Calculated properties

Al2 Ga2 Ge1 O8 [C2/m, no. 12], chlorine-on-oxygen substitution (Cl_O) (next to 1 Ga and 2 Ge), 1 of 16 replaced
functional: r2SCAN meta-GGA
lattice parameter a: 11.94 Å
lattice parameter b: 2.997 Å
c-axis length: 9.559 Å
average distance from the dopant site to its 3 nearest neighbors: 2.501 Å
relative change in volume per atom: 4.437 %

MgAg5Cd4 [P4/mmm]
functional: DFT (PBE)
remark: doubtful: it includes the strain energy of another functional's geometry
E_f: -0.08 eV/atom

ordered Cd₀.₂Hg₀.₂Zn₀.₆S [R3m, no. 160], (112̄0) face, 7.8 Å thick film
functional: DFT (PBEsol)
conduction band minimum below the vacuum level: 4.22 eV

Ge5 Sn1 [C2/m, no. 12], (110) face, 7.9 Å thick hydrogen-passivated film
functional: HSEsol
theoretical minimum direct band gap: 1.927 eV

ordered WSe₁.₇₅Te₀.₂₅ [P3m1, no. 156], neutral selenium monovacancy (V_Se) (site 2 of 7), relative to the pure elements, supercell of 36 atoms
functional: DFT (PBEsol)
remark: doubtful: it includes the strain energy of another functional's geometry
formation energy: 3.21 eV

Hf3 S1 Se4 Te1, nanosheet
functional: DFT-LDA
remark: doubtful: it includes the strain energy of another functional's geometry
E_mix (reference: Hf₃Se₅Te and Hf₃S₅Te sheets of the same type): -0.261 meV atom⁻¹

Ge1 Mg6 Si1 Sn1 [Imm2, no. 44]
functional: PET-OMAD-S (machine-learned potential)
E_f: -0.21 eV/atom

Al1 B1 N2 [Amm2, no. 38]
functional: GW (G0W0 from PBE)
theoretical VBM–CBM gap: 4.45 eV

Mo1 Ta1 W1 [Fmm2, no. 42], (100) face, 7.9 Å thick film
functional: DFT (PBE)
vacuum work function: 4.06 eV

defect chalcopyrite CdGa2Se4 [I-4], Ge substituting for Ga (site 1 of 2), 1 in 10
functional: DFT-LDA
total magnetic moment per cell: 0.926 μB
largest local spin magnetic moment μ_spin: 0.166 μB

Pt1 Si4 Ti1 Zr2 [Pm, no. 6]
functional: DFT (PBE)
remark: doubtful: the average over energy may be far from the value at the Fermi level itself, and can even change the other way
density of states N(E) averaged over approximately EF ± 0.4 eV: 0.530 states/eV per atom

N3 Nb1 Ta2 [P6̄2m, no. 189]
functional: DFT (PBEsol)
volume per atom: 11.2 A^3/atom

LiCaAlF₆ (lithium calcium hexafluoroaluminate) [P312, no. 149], (112̄0) face, 7.5 Å thick film
functional: DFT (PBEsol)
conduction band minimum below the vacuum level: 2.22 eV

GeSi5 [P3m1], (11-20) surface, 5.9 Å film, hydrogen-capped
functional: optB88-vdW
remark: doubtful: it includes the strain energy of another functional's geometry
γ (relative to bulk and molecular H₂): 0.191 J/m²

TiOBr (titanium(III) oxybromide) [Pmmn, no. 59], nanosheet, 1 ML
functional: r2SCAN+rVV10
density of states N(E) averaged over approximately EF ± 0.2 eV: 0.521 states/eV per atom

SrCeO₃ (strontium cerium oxide) [P3m1, no. 156]
functional: DFT (PBEsol)
lattice parameter a: 3.819 Å
c-axis length: 5.952 Å
D_calc: 6.089 g cm⁻³
mean NN distance: 2.282 Å
shortest interatomic distance: 2.129 Å
lab value: SrCeO3 (monoclinic perovskite): density = 5.765 g/cm³ (theoretical density)

In6PN5 [P31m]
functional: r2SCAN meta-GGA
volume per atom: 17.0 A^3/atom

ordered Ta₀.₅Nb₀.₅ [Pm3̄m, no. 221], (110) face, 11.6 Å thick film
functional: WC
remark: doubtful: it includes the strain energy of another functional's geometry
γ_surf: 2.42 J/m²

Al2 Ga1 N3, slab cut parallel to the (010) plane, roughly 14 Å in thickness, a {110} face of the cubic parent, outermost aluminum substituted with yttrium
functional: DFT-LDA
ionization potential (IP): 3.22 eV

nitratine (nitrate of soda), neutral sodium monovacancy (V_Na), 40-atom supercell
functional: r2SCAN meta-GGA
total magnetic moment per cell: 1 μB
largest local spin magnetic moment μ_spin: 0.054 μB

Ga1 Mn1 Ni2 [I4/mmm, no. 139], (100) face, 7.5 Å thick film
functional: DFT (PBE)
vacuum work function: 4.45 eV

ordered BeAl₁.₅Ga₀.₅O₄ [Pm, no. 6]
functional: DFT (PBEsol)
conduction-band effective mass: 0.43 m0

Al1 Ir2 Si2 [P3̄m1, no. 164], (101̄0) face, 3.6 Å thick film
functional: DFT (PBE)
density of states N(E) averaged over approximately EF ± 0.2 eV: 0.741 states/eV per atom

FeSb₂ (iron diantimonide), slab cut parallel to the (010) plane, roughly 13 angstroms thick
functional: DFT (PBEsol)
remark: doubtful
lattice parameter a: 3.118 Å
lattice parameter b: 5.773 Å
mean NN distance: 2.496 Å
out-of-plane distance between the outermost atoms: 11.62 Å

Sr2Ca2Bi2O [Imm2], (100) surface, 4.8 Å film
functional: r2SCAN meta-GGA
γ_surf: 0.61 J/m²

ordered In₀.₅Ga₀.₅As [P3m1, no. 156], neutral arsenic-on-indium antisite (As_In), 36-atom supercell
functional: HSE06 hybrid DFT
remark: doubtful
total magnetic moment per cell: 0.000 μB

Cd3 S5 Se1 Zn3 [P3m1, no. 156], neutral zinc monovacancy (V_Zn) (site 3 of 3), relative to the pure elements, supercell of 36 atoms
functional: DFT-LDA
remark: doubtful: it includes the strain energy of another functional's geometry
formation energy: 4.21 eV

Co1 Fe2 Rh1 [Fm3̄m, no. 225], (110) face, 4.1 Å thick film
functional: DFT (PBEsol)
vacuum work function: 4.82 eV

face-centered cubic copper, (110) face, 8.7 Å thick film
functional: MEAM (force field)
γ_surf: 1.41 J/m²
lab value: Cu (Fm-3m): mean surface energy = 1.67 J/m² (solid-vapour, used for boundary data at 1065 C)

Se4 Sn1 Ti1, nanosheet
functional: HSE06 hybrid DFT
remark: doubtful: this k-mesh is coarse for a metal
vacuum work function: 5.92 eV

BP (boron monophosphide) [P6̄m2, no. 187]
functional: r2SCAN meta-GGA
theoretical minimum direct band gap: 0.977 eV
lab value: BP (F-43m): smallest direct gap = 4.25 eV (film, photo- and electroreflectance)

Al1 In2 P1 Sb2 [Cm, no. 8], (010) face, 6.6 Å thick film
functional: DFT (PBEsol)
ionization potential (IP): 5.01 eV